K2HBr (space group P4/mmm) by GGA-PBEsol => shear modulus (Hill average) 8.81 GPa, Young's modulus (Hill average) 22.13 GPa, highest zone-centre vibration of the computed cell 404.7 cm⁻¹, Poisson's ratio (Hill average) 0.255, longitudinal speed of sound in a polycrystal 3.556 km/s, transverse speed of sound in a polycrystal 2.039 km/s
hexagonal MgB2 by PET-OMAD-S (machine-learned potential) => volume 9.5 Å³ per atom [experiment: volume 9.68 Å³/atom (diffraction)]